silver thiophosphate (space group No. 217); r²SCANh; enthalpy of formation: -0.20 eV/atom
Mn2FeSe3 (space group P63/mcm); r²SCAN+rVV10; density ρ: 5.88 g cm⁻³; E_compound − E_competing phases: 69 meV/atom; atomisation energy per atom: 4.00 eV/atom
BiTmO3 (space group No. 161); HSE06 (remark: 4f levels left out); computed band gap: 4.30 eV
CrMnKF6 (space group No. 216); PBE; V/N: 14.8 Å3/atom
Rh2LaAs2 (space group No. 129); r2SCAN; density ρ: 8.81 g cm⁻³; E_compound − E_competing phases: -10 meV/atom; atomisation energy per atom: 5.18 eV/atom; electronic DOS g(EF): 0.52 per eV per atom
TlRhCs2H6 (space group No. 225); HSE06; computed band gap: 2.54 eV
Cr4B6O15 (space group No. 146); r²SCAN+U; enthalpy of formation: -2.54 eV/atom
lithium iron(III) oxide (space group No. 115); r²SCAN+U; V/N: 10.9 Å3/atom
Fe5Na4O10 (space group No. 2); r²SCAN+U; density ρ: 4.19 g cm⁻³
β-manganese dioxide; PBE; enthalpy of formation: -1.67 eV/atom [experiment: formation enthalpy -520.3 kJ/mol (pyrolusite, 298 K)]
CdTl2SiTe4 (space group No. 121); r2SCAN; shear modulus G: 11 GPa; elastic modulus: 29 GPa
GeSiO4 (space group I41md); r2SCAN; V/N: 8.5 Å3/atom
RhAcN (space group P4/mmm); r2SCAN; V/N: 19.6 Å3/atom
Tl3As2Cl9 (space group No. 164); r²SCAN+rVV10; computed band gap: 2.50 eV
ZnAu2Mn (space group No. 225); PBE; enthalpy of formation: -0.13 eV/atom
KNi2Se2 (space group I4/mmm); r²SCAN+rVV10; maximum local magnetic moment: 0.94 μ_B; volume magnetization μ0M: 0.27 T; magnitude of the spin polarization at the Fermi level: 26 %; energy gain of the FM state over the most stable alternative spin configuration: 9 meV per magnetic atom
Co2FeTa (space group No. 225); r2SCAN; V/N: 13.0 Å3/atom
Sc2CSe (space group R-3m); r2SCAN; enthalpy of formation: -1.38 eV/atom
CuNaS2 (space group No. 12); HSE06; V/N: 21.2 Å3/atom
Mn2GaO4 (space group Cm); r2SCAN; computed band gap: 0.24 eV
barium zinc fluoride (space group No. 36); PBE0; enthalpy of formation: -3.30 eV/atom
Al(OH)3 (space group P1); r²SCAN+rVV10; density ρ: 2.52 g cm⁻³; E_compound − E_competing phases: 17 meV/atom; atomisation energy per atom: 4.67 eV/atom [experiment: density 2.42 g/cm³ (nordstrandite); Al(OH)3 (P21/c): cohesive energy 716.42 kcal/mol (enthalpy of atomisation at 298.15 K)]
Ru2O5 (space group C2/c); r²SCAN+rVV10; current spin polarization along the optimal direction: 26 %; maximum altermagnetic spin splitting: 0.37 eV; mean altermagnetic band splitting: 0.088 eV; energy gain of the most stable altermagnetic configuration over the lowest non-altermagnetic one: 1.2 meV per magnetic atom
IrBa2O4 (space group No. 139); HSE06+D3; V/N: 14.8 Å3/atom
CuLuP2Se6 (space group No. 159); r²SCAN+rVV10; magnetization M: 0.00 μB per atom
GaY3O6 (space group No. 36); HSE06; enthalpy of formation: -3.30 eV/atom
rutile MgF2 (space group P42/mnm); r2SCAN; bulk modulus B0: 105 GPa [experiment: bulk modulus 100.93 GPa (rutile, polycrystal, 298 K, adiabatic, ultrasonic pulse)]
Si3B18As8Se (space group No. 150); r²SCAN+rVV10; bulk modulus B0: 62 GPa
orthorhombic lanthanum ferrite (space group No. 62); HSE06; maximum local magnetic moment: 3.97 μ_B; volume magnetization μ0M: 0.00 T; energy gain of the FM state over the most stable alternative spin configuration: -215 meV per magnetic atom [experiment: ordered moment 4.6 μB (for Fe), saturation magnetisation 0.00829 T (orthoferrite (perovskite), 298 K, weak net moment of canted antiferromagnet)]
AgLuLi2 (space group No. 225); r2SCAN; density ρ: 6.67 g cm⁻³; atomisation energy per atom: 2.52 eV/atom; electronic DOS g(EF): 0.817 per eV per atom
lead(II) oxide (space group No. 72); HSE06; computed direct band gap: 3.33 eV [experiment: PbO (P4/nmm): smallest direct gap 2.84 eV (300 K, optical absorption)]
NbRbS2 (space group No. 194); PBE; density ρ: 4.69 g cm⁻³; E_compound − E_competing phases: 70 meV/atom; atomisation energy per atom: 4.60 eV/atom